Calculated properties

RbPbI2Br (space group P4/mmm, No. 123), pressure: 2 GPa by PBE0@PBE -> calculated bandgap 2.35 eV
AuAg3In2 (space group P-6m2, No. 187) by r2SCAN meta-GGA -> density of electronic states g(E) within roughly 0.2 eV on either side of the Fermi level 0.217 states/eV per atom
K2NaGaP2 (space group Ibam, No. 72), uniaxial strain ε = +3% along [010] by PET-OMAD-S (machine-learned potential) -> volume 25.4 Å3/atom [observed: unstrained K2NaGaP2 (Ibam): volume 25.56 Å³/atom (diffraction)]
ScPb2NbO6 (space group Amm2) by DFT (PBEsol) -> calculated min. direct gap 2.807 eV [observed: ScPb2NbO6 (alloy, Pm-3m): band gap 3.2 eV (optical absorption edge)]